Within r²SCAN, SrGaPO in P3m1 is found to have a harmonic average of the effective mass of holes over crystal directions of 0.272 m₀.

Within HSE06, tantalum in Im3̄m is found to have an electronic density of states near the Fermi level (within about 0.4 eV) of 1.121 states/eV per atom.

zinc germanate in Imma was studied in HISS, where its lowest zone-centre optic mode frequency (negative when imaginary) equals 96.56 cm^-1.

In₂SnS in I4̄2d was studied in PBEsol (remark: without LO-TO splitting), where its highest-frequency Γ mode without LO–TO splitting equals 227 cm^-1.

Within HSE06, H₂CdO₂ in Cm ((001) plane strained biaxially by +3%) is found to have a calculated min. direct gap of 3.522 eV.

ordered PbSe₀.₈Te₀.₂ in I4/mmm was studied in LDA (VWN), where its calculated Eg equals 0.2 eV.

In experiments on unstrained YNi2B2C (I4/mmm), the plasma energy is 4.25 eV (by reflectance and electron energy loss). yttrium nickel borocarbide in I4/mmm ((100) plane strained biaxially by +1.2%) was studied in r²SCAN, where its electronic density of states near the Fermi level (within about 0.2 eV) equals 0.514 states/eV per atom, its free-carrier plasma energy averaged over all directions equals 4.670 eV, its ρ × λ (directional average) equals 10.02 10⁻¹⁶ Ω m², its E_strained − E_unstrained equals 2.507 meV/atom and its average of the two in-plane principal stresses (tension taken as positive) equals 3.166 GPa.

Within r²SCAN, ScAl₂N₃ in Imm2 is found to have a calculated Eg of 3.0 eV.

VMo₃ in Fm3̄m was studied in vdW-DF2, where its calculated Eg equals 0.0 eV.

LiAgGa₂Se₃Te in P1 (same cell size and shape as LiAgAl₂Se₃Te) was studied in PBEsol (remark: doubtful), where its one-third of the trace of the high-frequency dielectric tensor equals 8.113 and its polarization-averaged long-wavelength refractive index equals 2.848.

Within HSE06, Mg₃AgGa₂Al₃ in P6̄2m is found to have an atomic volume of 19 Å^3/atom.

Within AM05, Fe2P-type Pd₂Ge is found to have an electronic density of states near the Fermi level (within about 0.2 eV) of 0.249 states/eV per atom.

Ba₂Y₂O₅ in C2/m (under uniaxial strain of -4.5% in the [100] direction, other dimensions fixed) was studied in r2SCAN+D3(BJ)-ATM, where its one-third of the trace of the high-frequency dielectric tensor equals 3.979 and its polarization-averaged long-wavelength refractive index equals 1.995.

Within PBEsol, BeZnSnSiP₄ in I4̄ is found to have a harmonic average of the effective mass of holes over crystal directions of 0.237 m₀, a polycrystalline shear modulus in the Voigt-Reuss-Hill approximation of 51.16 GPa, a Young's modulus (Voigt–Reuss–Hill average) of 127.6 GPa, a c11 of 131.4 GPa and a c12 of 59.21 GPa.

Within PBEsol, V₃Ta₂WC₆ in P4mm is found to have a c33 of 672.6 GPa, a c44 of 166.9 GPa, a Poisson's ratio (Voigt–Reuss–Hill average) of 0.231, a longitudinal sound speed in the polycrystalline material of 7.560 km/s, a transverse sound velocity vt of the polycrystalline aggregate of 4.469 km/s and a Debye temperature ΘD from the average sound velocity of 687.0 K.

dizirconium silicide in I4/mcm was studied in PET-OMat-S (machine-learned potential), where its lowest zone-centre optic mode frequency (negative when imaginary) equals 138.8 cm^-1.